First-principles data

L12-ordered PtFe₃, (111) surface plane, 4.2 Å slab by PW91 → net magnetic moment 2.26 μB/atom
HfSnO4 (I41/amd) by PBE0@PBE → calculated band gap 4.81 eV
monoclinic Ga₂AlSc₃N₆ (C2/m) by PET-OMAD-S (machine-learned potential) → volume 10.1 Å³/atom
orthorhombic Nb₂TaCN₂ (Imm2), Hf_Nb (site 2 of 2), doped with 10% hafnium, biaxially strained by +1.5% in the ordered crystal's own (001) plane by DFT-PBEsol → density of states within about 0.4 eV of the Fermi level 0.369 states/eV per atom
orthorhombic Ta₂O₅ (Pmmn), (010) surface plane, 19.5 Å slab by DFT-r2SCAN → electron affinity 4.42 eV; vs measured: Ta2O5 (phase not stated): electron affinity = 3.3 eV
orthorhombic PdTiSi₂ (Pmn2₁), (100) surface plane, 3.9 Å slab by optB88-vdW → density of states within about 0.2 eV of the Fermi level 0.826 states/eV per atom
tetragonal Nb₂MgO₆ (P4̄2₁m), (100) surface plane, 4.8 Å slab by DFT-PBEsol → electron affinity 4.11 eV
Pb3Sn2SeTe4 (I4mm), (100) surface, 4.5 Å film by DFT-PBE (remark: doubtful: it includes the strain energy of another functional's geometry) → surface energy 0.16 J/m2
inverse spinel Cd2SnO4 (Imma) by HSE06@PBE → calculated band gap 1.78 eV
rhombohedral ZnGePAs (R3m), neutral Fᵢ, 28-atom cell, μi = μi(pure element) by DFT-PBEsol → formation energy -1.54 eV
rock salt PbTe (Fm3̄m), neutral Cuᵢ, cell size N_atoms = 32 by DFT-PBE → calculated widest gap near the Fermi level 0.511 eV, calculated gap between filled and empty levels 0.000 eV; vs measured: undoped PbTe (rock salt, Fm-3m): band gap = 0.19 eV (4 K, earlier experiment)
tetragonal Hf₃Sr₂BaO₉ (P4/mmm), neutral Ba_Sr, cell size N_atoms = 30 by DFT-PBEsol → mean outward shift of the defect site's first shell of neighbours 0.023 Å, largest shift of a host atom 0.038 Å
hexagonal MgS (P6₃mc), Cu_Mg (site 1 of 2), 1 out of 16 by MACE-MPA-0 (machine-learned potential) → substitution energy 2.91 eV
Pd by DFT (LDA) → density of states within about 0.2 eV of the Fermi level 2.178 states/eV per atom, mean Fermi velocity 2.909 10⁵ m/s
orthorhombic CuLi₂O₂ (Immm), neutral V_Cu, 25-atom cell, μi = μi(pure element) by DFT-PBEsol (remark: doubtful) → formation energy 1.20 eV
rhombohedral NbLiO₃ (R3c), (112̄0) surface plane, 10.3 Å slab by DFT-r2SCAN → electron affinity 3.65 eV; vs measured: NbLiO3 (R3c): electron affinity = 1.5 eV
HfTa2Si6 (C222), (001) surface, 19.9 Å film by DFT (LDA) → work function 4.20 eV
monoclinic Ag₂Pd (C2/m), (100) surface plane, 9.2 Å slab by DFT-PBE → density of states within about 0.2 eV of the Fermi level 0.306 states/eV per atom
α-SnO, In_Sn, with 6.25% indium by PBE+D3(BJ) → density of states within about 0.4 eV of the Fermi level 0.095 states/eV per atom
Sn2Cd2SSe3 (Pm), Ga substituting for Cd (next to 6 Se), 12.5% Ga by SCAN → density of states within about 0.4 eV of the Fermi level 0.145 states/eV per atom
monoclinic ordered Ge₀.₂₅Si₀.₇₅O₂ (P2/m) by PBE+D3 → formation energy -2.37 eV/atom
β-Y₂Si₂O₇ (C2/m) by HSE03 → calculated widest gap near the Fermi level 6.255 eV, calculated gap between filled and empty levels 6.255 eV
MgO, (110) surface plane, 16.5 Å slab by DFT-PBEsol → ionization energy 4.75 eV; vs measured: MgO (Fm-3m): ionisation energy = 6.7 eV (MIES)
CoNiB2 (Amm2), (010) surface, 4.3 Å film by DFT-PBEsol → density of states within about 0.2 eV of the Fermi level 0.638 states/eV per atom
L11 NiCu by DFT (LDA) → formation energy 0.02 eV/atom
monoclinic AlBN₂ (Cm), (010) surface plane, 4.0 Å slab by MACE-MPA-0 (machine-learned potential) → surface energy 2.09 J/m2
SnCSi6 (Pm) by vdW-DF2 (remark: doubtful: it includes the strain energy of another functional's geometry) → energy of mixing from SnSi3 and CSi3 in the P3m1 structure 39.68 meV/atom
monoclinic ordered AlP₀.₅Sb₀.₅ (Cm) by DFT-PBE → calculated band gap 0.42 eV
α-SnSe (Pnma) by HSE06@PBE → calculated smallest direct gap 1.254 eV; vs measured: smallest direct gap = 1.3 eV (bulk)
tetragonal Cu₂AgNi (I4̄m2) by EAM (force field) → volume 13.3 Å³/atom
monoclinic PdRuGeSi (P2₁), (100) surface plane, 14.4 Å slab by DFT (LDA) → density of states within about 0.2 eV of the Fermi level 0.319 states/eV per atom
tetragonal SnO₂ (P4₂/nmc), (100) surface plane, 10.8 Å slab by DFT-PBE → surface energy 0.83 J/m2